At the PBEsol level, Mn2Fe2Pt5Ni7 in P2 shows a cell volume per atom of 12.4 Å3/atom.
According to PET-OMat-S (machine-learned potential), orthorhombic YTlGe in Cmcm, no. 63 has a cell volume per atom of 24.5 Å3/atom.
At the optB88-vdW level, brucite-type CdH2O2 shows a cell volume per atom of 10.3 Å3/atom. Measurements on CdH2O2 (Cm) find a volume of 9.85 Å³/atom (diffraction).
According to PBE+U, Li4Ti2SiGeO10 in P-4m2 has a cell volume per atom of 10.9 Å3/atom.
At the PBEsol level, triclinic PbP6 in P-1, no. 2 (remark: doubtful) shows a cell volume per atom of 19.2 Å3/atom.
At the MACE-MPA-0 (machine-learned potential) level, monoclinic ordered Ba0.5Sr0.5Al3.5Ga0.5 in Cm, no. 8 shows a cell volume per atom of 22.7 Å3/atom.
According to PBEsol, rhombohedral TaCu in R-3m, no. 166 has a cell volume per atom of 14.9 Å3/atom.
According to r2SCAN+D3(BJ), tetragonal ZrAl3 has a cell volume per atom of 16.9 Å3/atom. Measurements on it find a volume of 17.26 Å³/atom (diffraction).
According to MACE-MPA-0+D3(BJ) (machine-learned potential), monoclinic In2GaSb2As in Cm, no. 8 has a cell volume per atom of 30.5 Å3/atom.
At the PBE+D3(BJ) level, ZnSiCS in R3m shows a cell volume per atom of 15.4 Å3/atom.
At the PBEsol level, LiScTe2 in R3m shows a cell volume per atom of 32.4 Å3/atom.
According to PBE, monoclinic RuNi3N in C2/m, no. 12 has a cell volume per atom of 10.8 Å3/atom.